Computed values

Calculations on MgPbS2 (Pmc21) (on the lattice of MgHgS2) with DD-RSH-CAM yield a calculated minimum vertical band gap of 1.654 eV.
Calculations on Cd2Mg2Cs4Sb3P (Fmm2, No. 42) (at 1.5 GPa) with hybrid DFT (HSE06) yield a calculated minimum vertical band gap of 0.976 eV.
Calculations on NaBeAs (P63/mmc) with hybrid DFT (HSE06) yield a calculated minimum vertical band gap of 2.189 eV.
With DFT (PBEsol), we obtain for Ge2As2Te5 (P-3m1, No. 164) (+0.5% uniaxial strain along [0001]) a calculated minimum vertical band gap of 0.380 eV.
With MS-PBEl, we obtain for Ne (P63/mmc) a calculated minimum vertical band gap of 13.25 eV. Measurements on Ne (Fm-3m) find an optical gap of 17.59 eV (n=1 exciton in vacuum-ultraviolet absorption).
Calculations on calcium scandium indium oxide (Ca2ScIn3O8) (Cm, No. 8) with DFT (PBEsol) yield a calculated minimum vertical band gap of 2.450 eV.
Calculations on CaIn2GeO6 (R-3) with SCAN yield a calculated minimum vertical band gap of 2.853 eV.
Calculations on KSbF6 (R-3, No. 148) (on the lattice of KUF6) with hybrid DFT (HSE06) yield a calculated minimum vertical band gap of 7.528 eV, a c11 of 11.75 GPa, a c12 of 12.74 GPa, a c13 of 4.81 GPa, a c33 of 3.91 GPa and a c44 of 5.18 GPa.
With HSEsol, we obtain for hafnium zirconium platinum arsenide (HfZr2Pt4As4) (I-42m, No. 121) a calculated minimum vertical band gap of 0.855 eV.
With HSE06+D3(BJ), we obtain for HfTiPtS6 (P3m1) a calculated minimum vertical band gap of 1.149 eV.
With DFT (PBEsol), we obtain for ScInAl2N4 (P3m1) (-3% uniaxial strain along [0001]) a calculated minimum vertical band gap of 1.841 eV.
With hybrid DFT (HSE06), we obtain for Zn3Cd3S2Se4 (Pm, No. 6) (+0.8% biaxial strain in the (001) plane) a calculated minimum vertical band gap of 1.773 eV.